Li2InBiTe4 (P2/m) by GGA-PBEsol → frequency of the lowest Γ-point optical mode (negative values denote imaginary frequencies) 30.84 1/cm
orthorhombic GaVTa (Imma, No. 74), -1% biaxial strain in the (100) plane by r²SCAN → frequency of the lowest Γ-point optical mode (negative values denote imaginary frequencies) 118.2 1/cm
AlCl2I (C2/m), on the lattice of GaCl2I by HSE06+D3 → frequency of the lowest Γ-point optical mode (negative values denote imaginary frequencies) 29.66 1/cm
orthorhombic Zr$_{2}$MoN (Immm, No. 71) by GGA-PBEsol → frequency of the lowest Γ-point optical mode (negative values denote imaginary frequencies) 152.4 1/cm
AlPdNiIn (F-43m) by HSE → frequency of the lowest Γ-point optical mode (negative values denote imaginary frequencies) 116.2 1/cm
trigonal Y$_{3}$As$_{2}$Bi (P$\bar{3}$m1, No. 164), -0.8% biaxial strain in the (0001) plane by PET-OMat-S (machine-learned potential) → frequency of the lowest Γ-point optical mode (negative values denote imaginary frequencies) 77.47 1/cm
AlNbO4 (I-4m2) by GGA-PBEsol → frequency of the lowest Γ-point optical mode (negative values denote imaginary frequencies) 168.9 1/cm, orientation-averaged phonon thermal conductivity at 300 K 14.14 W/m-K, phonon thermal conductivity κ$_{ph}$ in the plane normal to c at 300 K 16.64 W/m-K, κ$_{L}$,c(300 K) 9.157 W/m-K, average lattice thermal conductivity of the isotopically pure crystal at 300 K 14.15 W/m-K, mean clamped-ion dielectric constant 4.991 [expt.: AlNbO4 (C2/m): thermal conductivity = 2 W/(m K) (polycrystal, 90.6% dense, 298 K, laser flash with DSC heat capacity)]
monoclinic Bi$_{2}$Pd$_{8}$PtNi (C2/m, No. 12), at 1.5 GPa by r²SCAN → frequency of the lowest Γ-point optical mode (negative values denote imaginary frequencies) 68.71 1/cm
rhombohedral HgMgO$_{2}$ (R$\bar{3}$m, No. 166) by GGA-PBEsol → frequency of the lowest Γ-point optical mode (negative values denote imaginary frequencies) 133.6 1/cm, mean clamped-ion dielectric constant 5.294, orientationally averaged refractive index in the long-wavelength limit 2.301
SnTeSe4 (C2/m) by rVV10 → frequency of the lowest Γ-point optical mode (negative values denote imaginary frequencies) 46.93 1/cm
monoclinic Zn$_{4}$S$_{2}$SeTe (Pm, No. 6), -0.8% uniaxial strain along [100] by GGA-PBEsol → frequency of the lowest Γ-point optical mode (negative values denote imaginary frequencies) 45.14 1/cm
CuAl3P2Te2 (P-4m2) by PET-OMat-S+D3(BJ) (machine-learned potential) → frequency of the lowest Γ-point optical mode (negative values denote imaginary frequencies) 48.53 1/cm
rhombohedral TlSbTe$_{2}$ (R3m, No. 160) by PET-OMat-S (machine-learned potential) → frequency of the lowest Γ-point optical mode (negative values denote imaginary frequencies) 29.04 1/cm
orthorhombic CaBa$_{3}$Se$_{4}$ (Cmmm, No. 65) by GGA-PBEsol → frequency of the lowest Γ-point optical mode (negative values denote imaginary frequencies) 53.58 1/cm, orientation-averaged phonon thermal conductivity at 300 K 3.074 W/m-K, average lattice thermal conductivity of the isotopically pure crystal at 300 K 3.102 W/m-K, mean clamped-ion dielectric constant 5.649, orientationally averaged refractive index in the long-wavelength limit 2.377
trigonal Al$_{2}$LaScSi$_{2}$ (P$\bar{3}$m1, No. 164) by HSE → frequency of the lowest Γ-point optical mode (negative values denote imaginary frequencies) 111.7 1/cm
orthorhombic PtCoSi$_{2}$ (Pmn2$_{1}$, No. 31) by GGA-PBEsol → frequency of the lowest Γ-point optical mode (negative values denote imaginary frequencies) 87.39 1/cm, electron-phonon coupling strength λ 0.257, electronic mean free path at T = 300 K 9.323 nm